Calculated properties

Within r2SCAN meta-GGA, Nb8Ni3Pd (space group C2/m) is found to have a Debye temperature (elastic) of 358.6 K.
Within r2SCAN meta-GGA, rhombohedral V2O3 (biaxial ε_∥ = -1%, (11-20) plane) is found to have a volume of 10.0 A^3/atom. Measurements on unstrained V2O3 (R-3c) find a volume of 9.91 Å³/atom (diffraction).
Within HSE06 hybrid DFT, β-MoSi2 (space group P6222) (-1.5% [0001] uniaxial strain) is found to have a length of lattice vector a of 4.590 Å, a length of lattice vector c of 6.450 Å, a crystallographic density D_x of 6.440 g cm⁻³, an avg. NN distance r_NN of 2.519 Å, a minimum first-shell distance around Mo of 2.532 Å and a longest Mo–X distance (X = first-shell neighbor) of 2.675 Å. When unstrained MoSi2 (CrSi2 type, hexagonal, P6222) is measured, a = 4.596, c = 6.55 Å (300 K). When unstrained MoSi2 (β, CrSi2 type, P6222) is measured, the density is 6.32 g/cm³.
Fe7Pt2Co5 (space group P4/mmm) was studied in TASK, where its magnetic moment equals 2.22 μ_B/atom.
COS (space group R3m) (+2% biaxial strain in (10-10), no Poisson relaxation) was studied in DD-r2SCANH, where its calculated smallest valence-to-conduction band gap at the same k-point equals 8.964 eV.
Within AM05, Sr2FeWSe6 (space group Fm-3m) is found to have an electronic DOS in a window of about ±0.2 eV centered on the Fermi energy of 0.781 states/eV per atom, a degree of spin polarisation around E_F of -13.48 % and a maximum spin magnetic moment on a single atom of 3.176 μB.
Within BEEF-vdW, Eu2BiSb2 (space group Immm) is found to have a magnetic moment of 2.74 μ_B/atom.
Within DFT (PBEsol), Ba4BiI5 (space group Immm) is found to have a reciprocal of the direction-averaged inverse hole effective mass of 0.503 m0.